DFT results

In the lab, Mo2GaC (P63/mmc) shows a superconducting temperature of 4.1 K. Within anisotropic Eliashberg theory in PBEsol, Mo2GaC MAX phase (P63/mmc) is found to have an anisotropic Eliashberg T<sub>c</sub> of 7.2 K.
Within anisotropic Eliashberg theory in PBEsol, Ta<sub>2</sub>Te (P4/nmm, tetragonal) is found to have an anisotropic Eliashberg T<sub>c</sub> of 6.7 K.
Within anisotropic Eliashberg theory in PBEsol, Hf<sub>2</sub>Ti<sub>2</sub>C<sub>3</sub> (R-3m, rhombohedral) is found to have an anisotropic Eliashberg T<sub>c</sub> of 0.0 K.
Within anisotropic Eliashberg theory in PBEsol, SmPtGa (Pnma, orthorhombic) is found to have an anisotropic Eliashberg T<sub>c</sub> of 0.8 K.
CuAs (P6<sub>3</sub>/mmc, hexagonal) was studied in anisotropic Eliashberg theory in PBEsol, where its anisotropic Eliashberg T<sub>c</sub> equals 3.6 K.
Experiment gives BaSi2 (P-3m1) a superconducting temperature of 6.8 K (at the onset, from the electrical resistivity). Within anisotropic Eliashberg theory in PBEsol, EuGe2-type barium silicide is found to have an anisotropic Eliashberg T<sub>c</sub> of 0.4 K.
Zr5N6 (C2/m) was studied in anisotropic Eliashberg theory in PBEsol, where its anisotropic Eliashberg T<sub>c</sub> equals 7.9 K.
D022 NbGa<sub>3</sub> was studied in anisotropic Eliashberg theory in PBEsol, where its anisotropic Eliashberg T<sub>c</sub> equals 0.0 K.
Within anisotropic Eliashberg theory in PBEsol, PrPtAl (P-62m, hexagonal) is found to have an anisotropic Eliashberg T<sub>c</sub> of 0.8 K.
When Ag2F (P-3m1) is measured, the superconducting temperature is 0.066 K (hexagonal). Within anisotropic Eliashberg theory in PBEsol, silver subfluoride (Ag<sub>2</sub>F) is found to have an anisotropic Eliashberg T<sub>c</sub> of 0.0 K.
In experiments on NbSiAs (P4/nmm), the superconducting temperature is 8.2 K. NbSiAs (P4/nmm) was studied in anisotropic Eliashberg theory in PBEsol, where its anisotropic Eliashberg T<sub>c</sub> equals 0.0 K.
Within anisotropic Eliashberg theory in PBEsol, Sc<sub>3</sub>S<sub>4</sub> (Cmmm, orthorhombic) is found to have an anisotropic Eliashberg T<sub>c</sub> of 0.0 K.